DFT results

compound & symmetry & case & theory & volume [Å³ per atom] & experiment \\
\hline
Ga3NP2 & Imm2 & - & DFT (LDA) & 16.8 & - \\
WRu2Ge & P4/mmm & - & WC & 14.1 & - \\
InSnTe & R-3m & - & r²SCAN+rVV10 & 35.8 & - \\
IrAsTe & Pmn2$_1$ & biaxially strained by -1% in the (100) plane & DFT-PBEsol & 20.1 & - \\
Cu$_3$Zr$_3$SiGe$_2$ & P-62m & - & DFT-r2SCAN & 16.0 & - \\
IrCuK$_2$H$_6$ & P-3m1 & biaxially strained by -0.5% in the (0001) plane & DFT-r2SCAN & 13.7 & - \\
ordered Mg$_{0.25}$Cd$_{0.25}$Zn$_{0.5}$O & I-4m2 & - & DFT (LDA) & 10.2 & - \\
ZnHg$_3$SnS$_5$ & R3m & - & DFT-HSE06 & 26.1 & - \\
BiAu & Cmcm & - & BEEF-vdW & 28.1 & - \\
Cu$_4$Au$_2$Pt & I4/mmm & - & vdW-DF-cx & 15.2 & - \\
HfVCN & I-4m2 & - & DFT-HSE06 & 10.5 & - \\
Sb2Se2Te & R3m & +2.4% uniaxial strain along [1-100] & r²SCAN+D3(BJ) & 29.1 & unstrained Sb2Se2Te (R3m): volume = 28.79 Å³/atom (diffraction) \\
Zr$_2$Sb$_2$S & I4/mmm & - & rSCAN & 37.7 & - \\
InAgP$_2$Se$_5$S & P1 & - & DFT (LDA) & 23.2 & - \\
Pb$_3$S$_2$Se & C2/c & biaxially strained by -2.4% in the (001) plane & HISS+SOC & 26.5 & - \\
In3AlNAs3 & Cm & - & DFT-r2SCAN & 23.3 & - \\
Hf$_4$SnO$_9$ & C2 & - & r²SCAN+rVV10 & 15.7 & - \\
Sn2HfS2Se4 & P3m1 & - & r²SCAN+rVV10 & 24.9 & - \\
LaGaSe2 & P21 & at 4 GPa & optB88-vdW & 24.3 & - \\
AlSbO2 & C2/m & - & TM & 12.7 & - \\
silicon diselenide (SiSe$_2$) & C222 & - & PET-OMat-S+D3(BJ) (machine-learned potential) & 24.1 & SiSe2 (Ibam): volume = 28.25 Å³/atom (diffraction) \\
CsBrF$_2$ & R-3m & biaxially strained by +0.75% in the (0001) plane & DFT-PBEsol & 23.4 & - \\
Cu$_2$LiSbS$_4$ & I-42m & - & r²SCAN+D4 & 19.8 & - \\
scandium oxysulfide (Sc$_2$O$_2$S) & P-3m1 & - & LAK & 13.9 & Sc2O2S (P63/mmc): volume = 13.43 Å³/atom (diffraction) \\